First-principles data

## SrAl4 (space group I4/mmm), +3% biaxial strain in the (110) plane
DFT-PBEsol results
cell volume per atom: 23 Å³/atom

## ordered Ga₀.₅Al₀.₅N (space group P3m1)
DFT-PBE results
cell volume per atom: 11 Å³/atom

## vacancy-ordered double perovskite cesium tellurium iodide
PW91 results
cell volume per atom: 47 Å³/atom

## Si (silicon) (space group Pm3̄m), 2.5 GPa
GFN1-xTB (tight binding) results
cell volume per atom: 17 Å³/atom
expt.: Si (Fd-3m) at ambient pressure: volume 20.02 Å³/atom (diffraction)

## beta-indium(III) selenide (space group R3̄m)
optB88-vdW results
cell volume per atom: 27 Å³/atom
expt.: volume 27.85 Å³/atom (diffraction)

## C₃GeSi₃Sn (space group P3m1), 6 GPa
rev-vdW-DF2 results
cell volume per atom: 13 Å³/atom

## SnO₂ (tin dioxide) (space group Fd3̄m)
DFT-PBE results
cell volume per atom: 15 Å³/atom
expt.: SnO2 (P42/mnm): volume 11.92 Å³/atom (diffraction)

## Pd (palladium) (space group Fm3̄m)
WC results
cell volume per atom: 15 Å³/atom
expt.: volume 14.71 Å³/atom (diffraction)

## ordered In₀.₂₅Sc₀.₇₅N (space group C2/m)
PET-OMAD-S (machine-learned potential) results
cell volume per atom: 11 Å³/atom

## AgAl (space group P6̄m2), (0001)-plane biaxial strain: +1%
DFT-PBEsol results
cell volume per atom: 16 Å³/atom
expt.: unstrained AgAl (R-3m): volume 17.18 Å³/atom (diffraction)

## In₂Mn₉Zr (space group P4/mbm)
DFT-PBE results
cell volume per atom: 14 Å³/atom

## Zr (space group Fm-3m)
PET-OMat-S (machine-learned potential) results
cell volume per atom: 23 Å³/atom
expt.: Zr (Im-3m): volume 23.72 Å³/atom (diffraction)